Calculated properties

formula, space group, system, method, remark, result, expt.
BaCoS2, P4/nmm, -, PBEsol, -, net magnetization 0.03 μB per atom, -
SrPtSb, P-6m2, -0.75% biaxial strain in the (0001) plane, PET-OMat-S (machine-learned potential), -, strain energy per atom 1.426 meV atom⁻¹; direction-averaged in-plane stress σip (positive for tension) -1.130 GPa, -
PtPd2Ni5Si8, Pm, -, PET-OMat-S (machine-learned potential), -, min. optical phonon freq. at Γ (imag. as negative) 75.08 cm⁻¹, -
Ag3Zn3SnGe, Pm, -, PBE, doubtful: it includes the strain energy of another functional's geometry, formation enthalpy 0.11 eV per atom, -
Zn3SeTe2, I-4m2, "uniaxial [001] strain of +2.4%, laterally clamped", PBEsol, -, CBM effective mass 0.08 m₀, -
ordered Ge0.1875Si0.8125, Cm, -1.6% (001) biaxial strain, HSE06@PBE, -, calculated lowest direct bandgap 1.550 eV, -
ordered LiTa0.5Nb0.5O3, R-3, "under biaxial strain of +2.4% in the (0001) plane, other dimensions fixed", PBEsol, -, calculated lowest direct bandgap 2.852 eV, -
CrTi3Na2O9, C2/m, -, PBE+U, -, highest spin magnetic moment among all atomic sites 2.150 Bohr magnetons, -
MgPbO2, Amm2, -, MACE-MPA-0+D3(BJ) (machine-learned potential), -, min. optical phonon freq. at Γ (imag. as negative) 61.55 cm⁻¹, -
NiFe, P4/mmm, -, PBE, -, cell volume per atom 11.3 Å³ per atom, -
TiSiC2, P63mc, -, PET-MAD-S 1.6 (machine-learned potential), without LO-TO splitting, highest optical phonon frequency at Γ 825 cm⁻¹, -
AlGaO3, Cm, "under biaxial strain of -3% in the (010) plane, other dimensions fixed", LDA, -, calculated lowest direct bandgap 3.407 eV, "AlGaO3 (alloy, R-3c): band gap 6.45 eV (film, XPS energy-loss onset)"